DFT results

| Crystal | Space group | System | Functional | Remark | Result | experimental value |
|---|---|---|---|---|---|---|
| monoclinic Cu2GeS3 | Cc | - | rev-vdW-DF2 | - | mean atomic volume 18.6 Å³/atom | - |
| orthorhombic N$_2$SiZn | - | - | DFT-HSE06 | - | enthalpy of formation -0.88 eV atom⁻¹ | - |
| rock-salt LiBr | Fm-3m | on the r2SCAN structure | G0W0 from r2SCAN, plus r2SCAN's shift by spin-orbit coupling | - | calculated band gap E$_g$ 7.59 eV | band gap = 7.6 eV (NaCl structure) |
| DyVO4 | I41/amd | on the r2SCAN structure | DFT-HSE06 | 4f levels left out | calculated minimum vertical gap between the valence and conduction bands 4.49 eV | optical gap = 3.72 eV (roughly, at an unstated temperature, by diffuse reflectance, on a polycrystal) |
| Bi$_2$Ge$_3$O$_9$ | P6$_3$/m, No. 176 | - | DFT-PBEsol | - | enthalpy of formation -1.56 eV atom⁻¹ | - |
| Rb2ZrF6 | P-3m1 | - | rev-vdW-DF2 | - | calculated minimum vertical gap between the valence and conduction bands 6.90 eV | - |
| AgAuTe4 | P2/c | - | HSEsol | - | enthalpy of formation -0.10 eV atom⁻¹ | - |
| ilmenite-type NiO$_3$Ti | - | - | DFT (LDA) | the highest polar mode's | TO phonon wavenumber at the Brillouin zone centre 634 cm^-1 | - |